{"compound": "Co2Al5", "space_group": "P63/mmc", "method": "r²SCAN", "remark": "metallic, and in good metals electrons carry most of the heat", "bulk over shear modulus": 1.47, "longitudinal sound speed [km/s]": 7.72, "transverse sound speed [km/s]": 4.61, "mean sound speed [km/s]": 5.11, "Debye temperature [K]": 639, "minimum lattice thermal conductivity [W/(m K)]": 1.7, "observed": "Debye temperature = 601 K (single crystal, calorimetric, relaxation calorimetry)"}